{"compound": "monoclinic As2Cd2KRb", "space_group": "C2/m, monoclinic", "method": "GAM", "volume [Å^3/atom]": 34.4}
{"compound": "rhombohedral AlAsGaN", "space_group": "R3m, rhombohedral", "method": "HISS", "volume [Å^3/atom]": 16.0}
{"compound": "rhombohedral CaCu4P2", "space_group": "R-3m, rhombohedral", "method": "GGA-PBEsol", "volume [Å^3/atom]": 14.3}
{"compound": "tetragonal RuTi2", "space_group": "I4/mmm, tetragonal", "method": "GGA-PBEsol", "remark": "doubtful: it relaxed to a cell whose proportions differ from the given one's by over 8%", "volume [Å^3/atom]": 14.8}
{"compound": "orthorhombic C3SiTa4", "space_group": "Pmm2, orthorhombic", "method": "HSE06", "volume [Å^3/atom]": 12.9}
{"compound": "ZnAs2", "space_group": "I4122", "method": "GGA-PBEsol", "volume [Å^3/atom]": 20.8, "measured": "ZnAs2 (P21/c): volume 23.29 Å³/atom (diffraction)"}
{"compound": "wurtzite indium monoarsenide", "method": "LDA", "volume [Å^3/atom]": 27.6, "measured": "InAs (F-43m): volume 27.79 Å³/atom (diffraction)"}
{"compound": "tetragonal Ag2HgS4Si", "space_group": "I-42m, tetragonal", "method": "WC", "volume [Å^3/atom]": 21.8}
{"compound": "tetragonal GaIr3V2", "space_group": "P4/mmm, tetragonal", "method": "TM", "volume [Å^3/atom]": 13.7}
{"compound": "rhombohedral BaSiF6 (barium fluosilicate)", "space_group": "R-3m, rhombohedral", "method": "GGA-PBEsol", "volume [Å^3/atom]": 13.0, "measured": "volume 13.08 Å³/atom (diffraction)"}
{"compound": "tetragonal BiLaZr", "space_group": "P4/nmm, tetragonal", "method": "GAM", "volume [Å^3/atom]": 30.5}
{"compound": "anti-Ruddlesden-Popper Ca4OSb2", "space_group": "I4/mmm, tetragonal", "method": "r²SCAN", "volume [Å^3/atom]": 25.7, "measured": "volume 25.53 Å³/atom (diffraction)"}
{"compound": "rhombohedral Sb2Se2Te", "space_group": "R-3m, rhombohedral", "system": "at 1.5 GPa", "method": "rev-vdW-DF2", "volume [Å^3/atom]": 27.8, "measured": "Sb2Se2Te (R3m) at ambient pressure: volume 28.79 Å³/atom (diffraction)"}
{"compound": "trigonal Ga5InP3Sb3", "space_group": "P3m1, trigonal", "system": "-3% biaxial strain in the (11-20) plane", "method": "r2SCAN+D3(BJ)", "volume [Å^3/atom]": 24.0}
{"compound": "triclinic AlLaTe2", "space_group": "P1, triclinic", "method": "MACE-MPA-0 (machine-learned potential)", "volume [Å^3/atom]": 29.8}
{"compound": "monoclinic Ag2GeTe3", "space_group": "Cm, monoclinic", "method": "HSE06", "volume [Å^3/atom]": 31.6}
{"compound": "monoclinic Al2AsIn2PSb2", "space_group": "Cm, monoclinic", "system": "-0.5% uniaxial strain along [100]", "method": "MACE-MPA-0 (machine-learned potential)", "volume [Å^3/atom]": 28.4}
{"compound": "orthorhombic MoNb2Ta", "space_group": "Cmm2, orthorhombic", "method": "MS-PBEl", "volume [Å^3/atom]": 17.2}
{"compound": "orthorhombic In3Ni3Rh3ScY2", "space_group": "Imm2, orthorhombic", "system": "+1% biaxial strain in the (010) plane", "method": "r2SCAN+rVV10", "volume [Å^3/atom]": 17.0}
{"compound": "hexagonal HfNb2", "space_group": "P-6m2, hexagonal", "method": "GGA-PBEsol", "volume [Å^3/atom]": 18.8}
{"compound": "tetragonal CdO4Zn3", "space_group": "P-4m2, tetragonal", "method": "r2SCAN+D4", "volume [Å^3/atom]": 12.7}
{"compound": "tetragonal At2CsFr", "space_group": "P4/mmm, tetragonal", "system": "+0.8% biaxial strain in the (001) plane", "method": "GGA-PBEsol", "volume [Å^3/atom]": 50.7}
{"compound": "rhombohedral CuIrMo3Ti3", "space_group": "R3, rhombohedral", "method": "PET-MAD-S 1.6 (machine-learned potential)", "volume [Å^3/atom]": 15.0}
{"compound": "orthorhombic AgCu4In", "space_group": "Cmmm, orthorhombic", "method": "MACE-MPA-0 (machine-learned potential)", "volume [Å^3/atom]": 14.6}